First-principles data

crystal & space group & case & theory & remark & result & measured \\
\hline
2H-MoTe2 & P63/mmc & (0001) biaxial strain, ε_∥ = +1.5%, ε_⊥ = 0 & LDA & - & average electron effective mass 0.54 mₑ & - \\
GeSi3 & R3m & +3% biaxial strain in the (0001) plane & HSE06@PBE & - & calculated energy gap 0.88 eV & - \\
monoclinic Ni3Fe & C2/m & - & MACE-MPA-0 (machine-learned potential) & - & cell volume per atom 11.2 Å3/atom & Ni3Fe (Pm-3m): volume = 11.14 Å³/atom (diffraction) \\
YBiAl2O6 & I-42m & - & PBE & - & ΔE_f -2.66 eV atom⁻¹ & - \\
hexagonal Na3As & P63/mmc & - & GW (G₀W₀@PBE) & - & calculated energy gap 0.67 eV & - \\
tetragonal ZrNbCN & P4mm & P4mm chemical order, 33% hetero-pairs & r2SCAN+D3(BJ)-ATM & - & cell volume per atom 11.7 Å3/atom & - \\
cubic MgZnAl4Te8 & F-43m & - & PBEsol & without LO-TO splitting & highest phonon wavenumber at q = 0 (without LO–TO splitting) 324 cm⁻¹ & - \\
W2MoO9 & Cmmm & +1.6% uniaxial strain along [001] & PET-MAD-S 1.6 (machine-learned potential) & - & cell volume per atom 15.1 Å3/atom & - \\